VTi2CN2 in Imm2, no. 44 was studied in GGA-PBE, where its V/N equals 10 A^3/atom. Within GW (G0W0@LDA), cubic cesium germanium tribromide is found to have a theoretical direct gap Eg,dir of 1.342 eV. GaInB2N4 in P3m1, no. 156 was studied in HSE06@PBE, where its theoretical band gap equals 1.7 eV. Within GGA-PBE, AlLuBi2O6 in P4/mmm, no. 123 is found to have a formation energy of -1.9 eV/atom. Measurements on Hf3N4 (I-43d) find a volume of 10.75 Å³/atom (diffraction). Hf3N4 in Fd-3m was studied in LDA (remark: doubtful), where its V/N equals 13 A^3/atom. Cs2TiF6 (caesium hexafluorotitanate) in P-3m1, no. 164 (fixed Cs2HfF6 cell) was studied in HSE06, where its theoretical direct gap Eg,dir equals 7.173 eV. Within r²SCAN, FeTaO4 in P21/c (remark: not the ground state) is found to have a net magnetization of 0.8 Bohr magnetons per atom. As measured, BiFeO3 (R3c) at ambient pressure has an ordered moment of 3.8 μB (for Fe, approximate). Within PBEsol+U, rhombohedral BiFeO3 in R3c (at 2 GPa) is found to have a largest on-site spin moment of 4.267 μ_B. RuHfB in P-62m, no. 189 was studied in MACE-MPA-0 (machine-learned potential), where its formation energy equals -0.7 eV/atom. Within PET-MAD-S 1.6+D3(BJ) (machine-learned potential), TiNF (titanium nitride fluoride) in F-43m, no. 216 is found to have a lowest zone-centre optic mode frequency (negative when imaginary) of 82.19 1/cm. Within r²SCAN, Rb4FeGe2O7 in P-1 is found to have a net magnetization of 0.3 Bohr magnetons per atom. TeSnO4 in Cmmm, no. 65 was studied in SevenNet-l3i5 (machine-learned potential), where its lowest zone-centre optic mode frequency (negative when imaginary) equals -116.5 1/cm. Experimentally, unstrained LiCl (Fm-3m) has an electronic permittivity of 2.75 and a refractive index of 1.662 (at 589.3 nm, immersion method). rock-salt LiCl in Fm-3m (+2% biaxial strain in the (001) plane, other dimensions held) was studied in GGA-PBEsol, where its lowest zone-centre optic mode frequency (negative when imaginary) equals 162.1 1/cm, its average high-frequency dielectric constant equals 3.014, its static refractive index n(0) averaged over directions equals 1.736 and its extraordinary minus ordinary refractive index equals -0.004. Cu4CdMnSi2Se8 in Pm, no. 6 was studied in GGA-PBE, where its CBM effective mass equals 0.09 m_e. Within GGA-PBEsol, WZrBi2O8 in C2, no. 5 ((010) biaxial strain, ε = +1.2%) is found to have a maximum first-shell bond length around zirconium of 2.279 Å and an out-of-plane strain ε⊥ for the (010) orientation of -1.078 %. In experiments on BN (P63mc), the bulk modulus is 400 GPa (wurtzite, 300 K). w-BN in P63mc was studied in GFN1-xTB (tight binding), where its bulk modulus K equals 388 GPa.